Simulation summary

r²SCAN run on La3RhSi2 (Pnma) finished: formation enthalpy = -0.85 eV per atom
r2SCAN shifted to the HSE06 gap run on Rb3HoAs2O8 (P-3m1) finished: ordinary refractive index at 589 nm = 1.68, n (E ∥ c, λ = 589 nm) = 1.69
r2SCAN+rVV10 run on PbRb4P2S8 (Ibam) finished: volume per atom = 27.1 Å3/atom
r²SCAN run on NbO2 (I41/amd) (remark: metallic, and in good metals electrons carry most of the heat) finished: B/G ratio = 2.00, speed of longitudinal sound waves = 7.56 km/s, transverse speed of sound = 4.15 km/s, mean acoustic wave velocity = 4.62 km/s, Debye temp. = 604 K, amorphous limit of the lattice thermal conductivity = 1.7 W/(m·K); vs experiment: NbO2 (I41/a): Debye temperature = 597 K (from elastic constants, from low-temperature ultrasonic elastic constants); NbO2 (tetragonal, I41/a): longitudinal speed of sound = 7.877 km/s (298 K, Hill average from single-crystal constants, ultrasonic pulse), transverse speed of sound = 4.041 km/s (296 K, Hill average from single-crystal constants, ultrasonic pulse)
r²SCAN run on CuGaAl2 (P4/mmm) finished: optical reflectivity R at 450 nm = 84 %, optical reflectivity R at 550 nm = 83 %, optical reflectivity R at 633 nm = 83 %, optical reflectivity R at 650 nm = 83 %
r²SCAN run on Ba2Ni2Ga3 (C2/m) finished: maximum ρλ over the transport axes = 24.9 ×10⁻¹⁶ Ω m²
r²SCAN run on CuRh3Sr2Sb4 (P-4m2) finished: plasma frequency ω_p = 4.36 eV, root mean square (RMS) electron velocity on the Fermi surface = 5.82 ×10⁵ m/s, product of electrical resistivity ρ and carrier mean free path λ = 15.6 ×10⁻¹⁶ Ω m², lowest free-carrier plasma energy = 3.11 eV, Drude plasma energy (maximum over directions) = 4.87 eV, figure of merit ρλ along the optimal transport axis = 12.5 ×10⁻¹⁶ Ω m²
r²SCAN run on AlIn5Sc6 (Cmmm) finished: d ln M/d ln V = 0.56, incompressibility K = 73.5 GPa
r²SCAN run on Ga3Ca (P63/mmc) finished: volume per atom = 20.6 Å3/atom
r²SCAN run on PdRh2RuLa8 (P2/m) finished: lanthanum 5d occupation number per atom = 2.0, normalized first moment of the occupied La 5d projected density of states about E_F = -1.79 eV, lanthanum 4f occupation number per atom = 0.2, normalized first moment of the occupied La 4f projected density of states about E_F = -2.11 eV, ruthenium 4d occupation number per atom = 7.4, normalized first moment of the occupied Ru 4d projected density of states about E_F = -2.27 eV
r2SCAN+U run on MnZnO3 (R-3) finished: elastic stiffness constant C11 = 351 GPa, elastic stiffness constant C12 = 147 GPa, elastic stiffness constant C13 = 120 GPa, elastic stiffness constant C33 = 272 GPa, elastic stiffness constant C44 = 36.2 GPa, elastic stiffness constant C14 = 18.3 GPa
r²SCAN run on Al3Gd (R-3m) finished: average Bader volume of Gd = 18.6 Å³, average Bader volume of Al = 20.0 Å³
r²SCAN run on Ga9Zn2Y3 (Immm) finished: width of the energy range where the principal components of Re ε differ in sign = 0.00 eV, ⟨ε_2^inter⟩ (800–2500 nm) = 54
r²SCAN run on ZnV4GeN2 (P-6m2) finished: maximum ρλ over the transport axes = 90.9 ×10⁻¹⁶ Ω m²
r²SCAN run on Mg9LaSr2 (R-3m) finished: interband contribution to ε_2 at 3 eV = 8.0, interband contribution to ε_2 at 5 eV = 2.2
r²SCAN run on ZnPdLu (P-62m) finished: width of the energy range where the principal components of Re ε differ in sign = 0.00 eV, ⟨ε_2^inter⟩ (800–2500 nm) = 53
r2SCAN+rVV10 run on C21H15F2NO (P21) finished: computed smallest direct gap = 3.12 eV
r2SCAN+rVV10 run on SrRaS2 (R-3m) finished: computed E_gap = 2.66 eV
r2SCAN+rVV10 run on In2ZrBr2Cl4 (C2/m) finished: unsigned quadrupole coupling constant (QCC) of Zr = 18.6 MHz, highest zero-field quadrupole resonance frequency of the Zr nuclei = 5.52 MHz, electric field gradient (EFG) V_zz at bromine nuclei = 7.30 ×10²¹ V/m², EFG asymmetry (Br) = 0.05, unsigned quadrupole coupling constant (QCC) of Br = 54.5 MHz, highest zero-field quadrupole resonance frequency of the Br nuclei = 27.3 MHz
r2SCAN+rVV10 run on kurnakovite (MgB3O3(OH)5·5H2O) finished: elastic stiffness constant C45 = -4.4 GPa, elastic stiffness constant C46 = -5.7 GPa, elastic stiffness constant C56 = 2.9 GPa
r²SCAN run on cubic Laves phase Zn2Mg finished: ħω_p (intraband, unscreened) = 6.33 eV, lowest plasmon frequency = 11.99 eV, plasmonic quality factor −ε_1/ε_2 at 633 nm = 0.62, fraction of incident sunlight absorbed by an opaque specimen = 22 %, visible light transmittance of a 10 nm film = 9 %, ⟨ε_2^inter⟩ (800–2500 nm) = 72
r²SCAN run on PtBe (Pm-3m) finished: C_abs/V of a small sphere in water (400–700 nm) = 19 μm²/μm³, C_abs/V of a small sphere in water (700–1350 nm) = 6.1 μm²/μm³
r²SCAN run on SnNi9Hf2 (P4/mmm) finished: mean Bader effective charge Q_B of Hf = 1.60 e, mean Bader effective charge Q_B of Ni = -0.42 e, mean Bader effective charge Q_B of Sn = 0.56 e
r²SCAN run on ScTiRuO6 (P-31c) finished: formation enthalpy = -2.58 eV per atom